Simulation summary

crystal & symmetry & case & method & remark & net magnetization [μ_B/atom] & measured \\
\hline
PrBi2O4Br & No. 123 & - & GGA-PBEsol & - & 0.2 & - \\
La2YCr3O9 & No. 185 & - & r2SCAN meta-GGA & - & 0.6 & - \\
MnTe & Cmcm & +2.4% uniaxial strain along [010], other dimensions held & GGA-PBEsol & - & 0.0 & - \\
AlFeO3 & No. 161 & - & DFT-LDA & not the ground state & 1.0 & AlFeO3 (orthorhombic, Pna21): saturation moment per atom = 0.08 μB (powder, approximate, spontaneous magnetization per Fe) \\
NiFe & No. 221 & - & DFT-LDA & - & 1.6 & Fe0.5Ni0.5 (alloy, Fm-3m): saturation moment per atom = 1.65 μB (magnetisation) \\
MnSb2Se2Te2 & - & sheet & vdW-DF2 & - & 0.7 & - \\
Fe5Co6Pt2Cu & No. 99 & - & GGA-PBE & - & 1.8 & - \\
KCrAs2O7 & No. 5 & -3% biaxial strain in the (001) plane & GGA-PBEsol & - & 0.3 & - \\
MnFeCo2 & No. 99 & -1% uniaxial strain along [100] & GGA-PBEsol & doubtful & 0.6 & - \\
TiPtSe2Te2 & No. 164 & at 2 GPa & DFT-LDA & - & 0.0 & - \\
Co3Fe & No. 221 & - & AM05 & - & 1.7 & - \\
LiCoSbO4 & No. 74 & - & r2SCAN meta-GGA & - & 0.0 & - \\
FeCoPt3Ni3 & No. 115 & - & DFT-LDA & - & 1.0 & - \\
TaWCo6 & No. 187 & +2% biaxial strain in the (10-10) plane & GGA-PBE & - & 0.3 & - \\
Cr4ZnSnC2 & No. 187 & on the lattice of Cr4ZnGeC2 & GGA-PBEsol & - & 0.0 & - \\
FeNi5 & No. 164 & - & GGA-PBE & - & 0.9 & - \\
BiMnO3 & No. 160 & - & GGA-PBEsol & - & 0.8 & BiMnO3 (monoclinic distorted perovskite, C2/c): saturation moment per atom = 0.72 μB (ceramic, 5 K, magnetometry) \\
Mn2SiO4 & Fd-3m & - & DFT-LDA & not the ground state & 1.4 & - \\
MnBi2Te4 & - & sheet & RPBE & - & 0.7 & - \\
Co2Ge & No. 62 & - & GGA-PBEsol & - & 0.2 & - \\
VNBr & No. 65 & - & GGA-PBE & - & 0.2 & - \\
CaMnN2 & No. 194 & spins alternating (0001) planes & DFT-LDA & - & 0.0 & - \\
CuFeOTe & No. 129 & - & SCAN & - & 1.1 & - \\
KCoF3 & No. 123 & +1.6% uniaxial strain along [110], other dimensions held & GGA-PBEsol & - & 0.0 & - \\